{"compound": "rhombohedral SnCN2", "space_group": "R-3m, #166", "method": "r²SCAN", "calculated Eg^dir [eV]": 1.71}
{"compound": "SiBrCl", "space_group": "P21/m", "method": "HSE06", "calculated Eg^dir [eV]": 2.78}
{"compound": "Cs3Bi2Br9", "space_group": "P-3m1", "experiment": "optical gap 2.58 eV (layered vacancy-ordered triple perovskite, powder, 300 K, diffuse reflectance), density 4.65 g/cm³", "method": "HSE06+D3", "calculated Eg^dir [eV]": 3.14, "theoretical density [g/cm³]": 4.90, "energy above the convex hull of competing phases [meV/atom]": -16}
{"compound": "monoclinic AgTiO(AsO4)", "space_group": "P21/c, #14", "method": "HSE06", "calculated Eg^dir [eV]": 3.54}
{"compound": "cubic Nb3Co3Sb4", "space_group": "I-43d, #220", "method": "r²SCAN+rVV10", "calculated Eg^dir [eV]": 0.68}
{"compound": "hexagonal RbWPN4", "space_group": "P63, #173", "method": "HSE06", "calculated Eg^dir [eV]": 3.52, "calculated Eg (with SOC) [eV]": 3.34}
{"compound": "hexagonal NaScS2", "space_group": "P63/mmc, #194", "method": "HSE06", "calculated Eg^dir [eV]": 3.46}
{"compound": "Na2TlAgF6", "space_group": "R3", "method": "HSE06", "calculated Eg^dir [eV]": 3.55, "theoretical density [g/cm³]": 5.15, "energy above the convex hull of competing phases [meV/atom]": 0}
{"compound": "trigonal KNaTeO3", "space_group": "P-3, #147", "method": "HSE06", "calculated Eg^dir [eV]": 4.75}
{"compound": "rhombohedral ZnGaBiTe", "space_group": "R3m, #160", "method": "HSE06", "calculated Eg^dir [eV]": 0.14}
{"compound": "monoclinic Sr4Ga(CN2)N3", "space_group": "P21/c, #14", "method": "HSE06", "calculated Eg^dir [eV]": 2.57}
{"compound": "α-MnS", "space_group": "Fm-3m, #225", "method": "HSE06", "calculated Eg^dir [eV]": 3.42}
{"compound": "K2NaInSb2", "space_group": "Cmce", "method": "HSE06", "calculated Eg^dir [eV]": 1.27}
{"compound": "NZP-type RbTi2(PO4)3", "method": "HSE06", "calculated Eg^dir [eV]": 4.53}
{"compound": "Cs2ZrAs2O6", "space_group": "P-3m1", "method": "HSE06", "calculated Eg^dir [eV]": 4.55}
{"compound": "orthorhombic PbSn2Se3", "space_group": "Cmc21, #36", "method": "HSE06", "calculated Eg^dir [eV]": 0.85}
{"compound": "BaMgSe2", "space_group": "Cmc21", "method": "r²SCAN+rVV10", "calculated Eg^dir [eV]": 2.63}
{"compound": "suolunite (Ca2Si2O5(OH)2·H2O)", "space_group": "Fdd2", "method": "HSE06", "calculated Eg^dir [eV]": 7.07}
{"compound": "rhombohedral ZnGeP2S6", "space_group": "R3, #146", "method": "HSE06", "calculated Eg^dir [eV]": 3.13}
{"compound": "h-BN", "space_group": "P63/mmc", "experiment": "BN (hexagonal layered, P63/mmc): smallest direct gap 6.36 eV (film, 300 K, photocurrent excitation spectroscopy)", "method": "HSE06", "calculated Eg^dir [eV]": 5.99}
{"compound": "tetragonal Cu2ZnGeSe4", "space_group": "I-4, #82", "experiment": "band gap 1.38 eV (powder, diffuse reflectance)", "method": "HSE06", "calculated Eg^dir [eV]": 1.09}
{"compound": "tetragonal Cs2PdH4", "space_group": "I4/mmm, #139", "method": "HSE06", "calculated Eg^dir [eV]": 3.81}
{"compound": "monoclinic RbKSiS3", "space_group": "C2/m, #12", "method": "HSE06", "calculated Eg^dir [eV]": 3.93}
{"compound": "cubic CsAgPdCl6", "space_group": "F-43m, #216", "method": "HSE06", "calculated Eg^dir [eV]": 1.29, "theoretical density [g/cm³]": 3.61, "energy above the convex hull of competing phases [meV/atom]": 95}